Computed values

We ran revPBE on Zr4Nb2C3N3 in P-3m1 (P-3m1 ordered phase, 17% dissimilar pairs) (remark: doubtful: it includes the strain energy of another functional's geometry) and found that its formation enthalpy is -1.13 eV per atom.

In experiments on SiO2 (Fd-3m), the volume is 15.04 Å³/atom (diffraction). We ran PET-OMat-S (machine-learned potential) on ideal β-cristobalite SiO2 and found that its mean atomic volume is 17.3 Å3/atom.

We ran DFT-r2SCAN on ordered Sn0.25Si0.75 in P3m1 (at the lattice parameters of GeSi3) and found that its average nearest-neighbor distance ⟨dNN⟩ is 2.325 Å and its average Sn-site bond length (4 nearest neighbors) is 2.451 Å.

We ran PBE+U on Rb3Fe2O4 in Fdd2 and found that its lattice parameter along the a axis is 6.249 Å, its b is 11.91 Å and its unit-cell parameter c is 17.75 Å.

When Ga2O3 (corundum, R-3c) is measured, the highest zone-centre phonon is 686.7 cm⁻¹ (film, Raman scattering). When α-Ga2O3 in R-3c ((0001) plane strained biaxially by +1%) is calculated with PET-OMat-S (machine-learned potential) (remark: without LO-TO splitting), the ω_max(Γ) is 630 cm^-1.

We ran MACE-MPA-0+D3(BJ) (machine-learned potential) on ordered Hf1.5Zr1.5GeO8 in C2 and found that its mean atomic volume is 11.0 Å3/atom.

When GaAl6As5Sb2 in R3m is calculated with GFN1-xTB (tight binding), the mean atomic volume is 23.1 Å3/atom.

We ran PET-OMAD-S (machine-learned potential) on a sheet of InSe (remark: without LO-TO splitting) and found that its ω_max(Γ) is 223 cm^-1.

We ran DFT-PBEsol on ScNbC2 in R-3m ((0001) plane strained biaxially by +0.5%) and found that its lattice parameter along the a axis is 3.191 Å, its unit-cell parameter c is 15.73 Å, its crystal density is 5.812 g/cm³, its average nearest-neighbor distance ⟨dNN⟩ is 2.241 Å, its shortest C–neighbor distance in the first coordination shell is 2.220 Å and its d_max from C to its first coordination shell is 2.304 Å.

When ordered W0.5Mo0.5O3 in P21/m is calculated with rev-vdW-DF2, the calculated direct band gap is 1.971 eV.

As measured, MgO (Fm-3m) has a volume of 9.35 Å³/atom (300 K, diffraction). When MgO in Fm-3m is calculated with DFT-PBE, the mean atomic volume is 9.8 Å3/atom.

When YIn2N3 in C2/c (-4.5% biaxial strain in (001), no Poisson relaxation) is calculated with DFT-r2SCAN, the calculated direct band gap is 2.047 eV.

When ZnWO4 in P2/c (uniaxial strain ∥ [010]: -1%) is calculated with DFT-PBE, the strain energy is 0.512 meV atom⁻¹ and the σ (uniaxial, tension positive) is -1.242 GPa.

When Ni6SiS2 in I4mm is calculated with DFT-PBE (remark: doubtful: it includes the strain energy of another functional's geometry), the formation enthalpy is -0.35 eV per atom.

When ScGaN2 in P4/mmm is calculated with DFT-PBEsol (remark: doubtful), the elastic tensor component C44 is 150.5 GPa, the νH is 0.225, the polycrystalline P-wave velocity is 8.328 km/s, the transverse acoustic velocity vT in polycrystalline form is 4.962 km/s and the ΘD (elastic) is 747.4 K.

When orthorhombic CrVO4 in Cmcm (+2.4% biaxial strain in (010), no Poisson relaxation) is calculated with DFT-PBEsol (remark: not the ground state), the magnetization M is 0.50 μB/atom.

We ran SevenNet-l3i5 (machine-learned potential) on ordered LiTa0.5Nb0.5O3 in R-3 (+4.5% biaxial strain in (0001), no Poisson relaxation) and found that its strain energy is 36.27 meV atom⁻¹ and its mean in-plane normal stress in the tension-positive convention is 10.06 GPa.

When MnNi2Sb in P4/mmm (P4/mmm ordered phase, 33% dissimilar pairs) is calculated with DFT (LDA), the calculated band-gap energy is 0.00 eV.

When WMo3S8 in P-6m2 is calculated with PBE+D3(BJ), the lattice parameter along the a axis is 3.149 Å, the unit-cell parameter c is 24.17 Å, the crystal density is 5.824 g/cm³, the average nearest-neighbor distance ⟨dNN⟩ is 2.401 Å, the shortest S–neighbor distance in the first coordination shell is 2.399 Å and the d_max from S to its first coordination shell is 2.407 Å.

We ran DFT (LDA) on Ag2BiPO6 in R3 (+2.4% uniaxial strain along [0001], other dimensions held) and found that its average nearest-neighbor distance ⟨dNN⟩ is 1.873 Å, its shortest Ag–neighbor distance in the first coordination shell is 2.226 Å and its d_max from Ag to its first coordination shell is 2.439 Å.

As measured, NaSi (C2/c) has a = 12.154, b = 6.545, c = 11.132 Å (293 K, X-ray diffraction, on the paper's own axes). When NaSi in C2/c is calculated with DFT-PBEsol, the lattice parameter along the a axis is 11.88 Å, the b is 6.384 Å, the unit-cell parameter c is 10.90 Å, the crystal density is 1.843 g/cm³, the average nearest-neighbor distance ⟨dNN⟩ is 2.657 Å and the lattice angle β of the conventional cell is 117.1 °.

We ran DFT-HSE06 on PbCd2S3 in P1 (remark: doubtful: it includes the strain energy of another functional's geometry) and found that its configurational energy (Imm2 ordering taken as zero) is 8.476 meV atom⁻¹.

We ran MACE-MPA-0+D3(BJ) (machine-learned potential) on ordered InSe0.625S0.375 in P3m1 and found that its lowest optical-branch frequency at the BZ center (negative for an imaginary mode) is 11.69 cm^-1.

As measured, NbC (Fm-3m) has a shear modulus of 198 GPa (room-temperature experiment of Brown et al. 1966) and a Young's modulus of 580 GPa. We ran DFT-PBEsol on NbC in P63/mmc and found that its electronic density of states near the Fermi level (within about 0.2 eV) is 0.476 states/eV per atom, its mean Fermi velocity ⟨vF⟩ is 4.457 10⁵ m/s, its Hill shear modulus is 152.9 GPa, its polycrystalline Young's modulus (Hill) is 390.3 GPa, its elastic tensor component C11 is 487.7 GPa and its elastic tensor component C12 is 147.6 GPa.

We ran DFT-r2SCAN on Ga2PN in R3m and found that its electronic density of states near the Fermi level (within about 0.2 eV) is 0.064 states/eV per atom.

When MnFe2Ni5 in C222 (+3% biaxial strain in the (001) plane) is calculated with MACE-MPA-0 (machine-learned potential), the strain energy is 21.42 meV atom⁻¹ and the mean in-plane normal stress in the tension-positive convention is 9.505 GPa.

When cubic perovskite CsPbF3 is calculated with DFT-PBE, the calculated band-gap energy is 2.91 eV.

When Ba2SrTi3O9 in Cmmm is calculated with DFT-PBEsol, the calculated direct band gap is 1.936 eV.

When AgCrSi2O6 in C2/c is calculated with PBE+U, the mean atomic volume is 11.4 Å3/atom.

When GeHfCSn in R3m (1 GPa) is calculated with DFT-PBEsol, the electronic density of states near the Fermi level (within about 0.2 eV) is 0.391 states/eV per atom and the mean Fermi velocity ⟨vF⟩ is 7.207 10⁵ m/s.

We ran SevenNet-0 (machine-learned potential) on ordered PbSr0.5Ca0.5Ti2O6 in I4/mmm and found that its lowest optical-branch frequency at the BZ center (negative for an imaginary mode) is -152.7 cm^-1.

When a 2D slab of GeSb2Se4 (uniaxial strain of +1% in the sheet plane, transverse to the shortest primitive vector) is calculated with rev-vdW-DF2 (remark: doubtful), the valence band maximum below the vacuum level is 5.06 eV.